HSE06@PBE run on In2GaAlO6 (space group R3), -0.75% uniaxial strain along [1-100] finished: calculated minimum vertical band gap = 3.802 eV
HSE06@PBE run on GeBi₂Te₄, 2D form, +0.8% uniaxial strain in its plane, at right angles to a shortest lattice vector finished: calculated minimum vertical band gap = 1.484 eV
hybrid DFT (HSE06) run on gamma-MgH2 (space group Pbcn), started as Pbcn finished: calculated minimum vertical band gap = 4.893 eV
DFT (PBE) run on SnSiO4 (space group C2) finished: calculated minimum vertical band gap = 2.447 eV
HSEsol run on Al2PAs (space group Pmn21) finished: calculated minimum vertical band gap = 2.311 eV
DFT (PBE) run on Al₂PCl (space group #187) finished: calculated minimum vertical band gap = 1.122 eV
WC run on TlSe-type KInS2 (space group I4/mcm), on the lattice of TlInS2 finished: calculated minimum vertical band gap = 2.200 eV
DFT (PBEsol) run on Bi₂VSbO₈ (space group #82) finished: calculated minimum vertical band gap = 2.221 eV
DFT (PBEsol) run on Pb₃S₂Se (space group #139), +1.5% uniaxial strain along [001] finished: calculated minimum vertical band gap = 0.181 eV
PBE+D3(BJ) run on ordered ZrS₀.₂₅Se₁.₇₅ (space group #6) (remark: doubtful: the gap is so narrow that the bands may be crossed or inverted) finished: calculated minimum vertical band gap = 0.131 eV
DFT (r2SCAN) run on SnSi₅C₆ (space group #156), -3.6% biaxial strain in the (10-10) plane, other dimensions held finished: calculated minimum vertical band gap = 2.637 eV
DFT (PBEsol) run on In₂FBr (space group #123) (remark: doubtful: the gap is so narrow that the bands may be crossed or inverted) finished: calculated minimum vertical band gap = 0.104 eV
DFT (PBE) run on BiSbSe₃, 2D form finished: calculated minimum vertical band gap = 0.903 eV
WC run on Sc2InGaO6 (space group P-3m1), +1.5% uniaxial strain along [0001], other dimensions held finished: calculated minimum vertical band gap = 1.868 eV
hybrid DFT (HSE06) run on K4InTaCl12 (space group R-3m) finished: calculated minimum vertical band gap = 2.844 eV
DFT (PBEsol) run on CdSnO₃ (space group #155), -1.5% biaxial strain in the (0001) plane finished: calculated minimum vertical band gap = 0.651 eV [experiment: unstrained CdSnO3 (Pnma): band gap 3.0 eV (powder)]